Formula  Symmetry  expt.  Theory  Result
In2MoTi5  #139  -  DFT-r2SCAN  worst-axis ρ_0λ 37.4 ×10⁻¹⁶ Ω m²
MgScY2  #99  -  DFT-r2SCAN  V/N 28.5 Å³ per atom
Cl6CsHgLa  #163  -  r2SCAN+rVV10  E_form -2.00 eV atom⁻¹
CrTa7  #166  -  DFT-r2SCAN  density of states at the Fermi level with spin-orbit coupling 1.04 per eV per atom; cohesive energy with SOC 6.95 eV atom⁻¹
Cl2Na2O5Pa2  #139  -  DFT-r2SCAN  theoretical band gap E_g 3.11 eV
FeInO  P4/mmm  -  r2SCAN+rVV10  NN Fe–O separation 2.02 Å; nearest-neighbour spacing d(In–In) 2.86 Å
TiZn5  #65  -  DFT-r2SCAN  net spin moment 0.00 μB/atom
Cl4CsLi3  #63  -  DFT-r2SCAN  c-axis hole effective mass 0.99 m0; hole effective mass along the a axis 1.6 m0; hole mass along the b-axis 25 m0
Hf3RhS6  #148  -  DFT-r2SCAN  bulk elastic modulus 71 GPa
CaCl2HNa  #129  -  DFT-HSE06  theoretical band gap E_g 5.28 eV
Hf3Mn2Ru  #65  -  DFT-r2SCAN  second-order elastic constant C44 70.4 GPa; second-order elastic constant C55 74.4 GPa; second-order elastic constant C66 73.4 GPa
Rh5Zn4Sn  P4/mmm  -  DFT-r2SCAN  spectral width of the indefinite-permittivity range 0.00 eV; interband ε_2 averaged over 800–2500 nm 26
NaMn2O4  Pnma  -  r2SCAN+U  mean atoms-in-molecules (AIM) basin volume for Na 7.5 Å^3; mean atoms-in-molecules (AIM) basin volume for Mn 7.4 Å^3; mean atoms-in-molecules (AIM) basin volume for O 12.1 Å^3
CaSr2Te3  #164  -  r2SCAN+rVV10  bulk elastic modulus 38 GPa
BaF7V  #11  -  r2SCAN with spin–orbit coupling  energy separation of the spin-split valence bands 0.00 meV; valence-band spin-splitting strength α_v 0.00 eV Å; SOC-induced conduction-band spin splitting 0.00 meV; CB spin-splitting coefficient α 0.00 eV Å
C30H40S2  #2  -  r2SCAN+rVV10 shifted to the HSE06 gap  long-wavelength refractive index 1.81; electronic dielectric constant 3.28; refractive index at 589 nm 1.88; Δn(λ → ∞) 0.375; optical anisotropy Δn (589 nm) 0.476; Abbe value 14
stannite-type Cu2FeGeS4  -  volume 18.63 Å³/atom (diffraction)  DFT-r2SCAN  V/N 18.4 Å³ per atom
Bi2Cu2LaO4Te2  #139  -  r2SCAN+rVV10  real dielectric function ε_1(633 nm) 7.9; dielectric loss factor ε″ at 633 nm wavelength 3.0
AuHf2Mn  #123  -  DFT-r2SCAN  interband contribution to ε_2 at 3 eV 11; interband contribution to ε_2 at 5 eV 9.3
Cd4KO12V3  #9  -  DFT-HSE06  theoretical band gap E_g 3.97 eV
AgBaLaTe3  #11  -  r2SCAN+rVV10  NN Ag–Te separation 2.86 Å; NN La–Te separation 3.17 Å; NN Ba–Te separation 3.51 Å
Au4La3Zn4  #71  -  DFT-r2SCAN  interband contribution to ε_2 at 3 eV 6.5; interband contribution to ε_2 at 5 eV 7.4
C11H9ClN2  #2  -  r2SCAN+rVV10  electron occupation of the 3p subshell per chlorine atom 5.1; chlorine 3p band centre (filled states only, valence band top at zero) -3.97 eV
Ge2O12STa2  #9  -  DFT-r2SCAN  conduction-band density-of-states effective mass 11 m0; 300 K effective density of conduction-band states N_C 8.7e+20 cm⁻³; energy separation between the two lowest conduction bands 0.00 eV; hole mass 7.1 m0; effective hole mass for density of states calculations 8.3 m0; effective density of states in the valence band at room temperature 6e+20 cm⁻³